[PET-OMAD-S (machine-learned potential)] B₂PN (space group Cm, no. 8): v_L (polycrystal) = 12.00 km s⁻¹, v_t (polycrystal) = 7.470 km s⁻¹, Debye temperature derived from elastic moduli = 1194 K
[PET-OMAD-S (machine-learned potential)] L21 InCu₂Y: v_L (polycrystal) = 4.211 km s⁻¹, v_t (polycrystal) = 2.162 km s⁻¹, Debye temperature derived from elastic moduli = 277.9 K
[DFT (PBEsol)] ordered Ge₀.₅Si₀.₅C (space group R3m, no. 160), +0.8% biaxial strain in the (0001) plane: v_L (polycrystal) = 9.102 km s⁻¹, v_t (polycrystal) = 5.750 km s⁻¹, Debye temperature derived from elastic moduli = 829.1 K
[PET-OMAD-S (machine-learned potential)] rock-salt ScSb, at 4.5 GPa: v_L (polycrystal) = 4.788 km s⁻¹, v_t (polycrystal) = 2.547 km s⁻¹, Debye temperature derived from elastic moduli = 297.7 K
[DFT (PBEsol)] GaRh (space group P2₁3, no. 198): v_L (polycrystal) = 5.349 km s⁻¹, v_t (polycrystal) = 2.692 km s⁻¹, Debye temperature derived from elastic moduli = 374.1 K
[PET-OMat-S (machine-learned potential)] rock-salt YAs (space group Fm-3m): v_L (polycrystal) = 5.020 km s⁻¹, v_t (polycrystal) = 2.973 km s⁻¹, Debye temperature derived from elastic moduli = 336.3 K
[DFT (PBEsol)] pyrite-type Bi₂Pt (space group Pa3̄, no. 205): v_L (polycrystal) = 3.181 km s⁻¹, v_t (polycrystal) = 1.499 km s⁻¹, Debye temperature derived from elastic moduli = 171.0 K [experiment: Debye temperature 199 K (cubic beta phase, single crystal, calorimetric, relaxation calorimetry)]
[DFT (PBEsol)] InAlP2 (space group P-4m2), -1.6% uniaxial strain along [110]: v_L (polycrystal) = 5.866 km s⁻¹, v_t (polycrystal) = 3.192 km s⁻¹, Debye temperature derived from elastic moduli = 374.7 K
[MACE-MPA-0 (machine-learned potential)] NiMo₃ (space group Pm3̄m, no. 221): v_L (polycrystal) = 5.788 km s⁻¹, v_t (polycrystal) = 2.444 km s⁻¹, Debye temperature derived from elastic moduli = 337.9 K
[PET-OMAD-S (machine-learned potential)] NbO (space group Pm3̄m, no. 221), at 1.5 GPa: v_L (polycrystal) = 7.372 km s⁻¹, v_t (polycrystal) = 4.013 km s⁻¹, Debye temperature derived from elastic moduli = 578.8 K [experiment: NbO (ordered defect NaCl, Pm-3m) at ambient pressure: Debye temperature 657 K (calorimetric, extrapolated to 0 K)]
[PET-OMAD-S (machine-learned potential)] antifluorite Be₂C: v_L (polycrystal) = 13.95 km s⁻¹, v_t (polycrystal) = 9.336 km s⁻¹, Debye temperature derived from elastic moduli = 1612 K
[DFT (PBEsol)] PtZrGe (space group F4̄3m, no. 216), -2% uniaxial strain along [110]: v_L (polycrystal) = 4.910 km s⁻¹, v_t (polycrystal) = 2.505 km s⁻¹, Debye temperature derived from elastic moduli = 312.6 K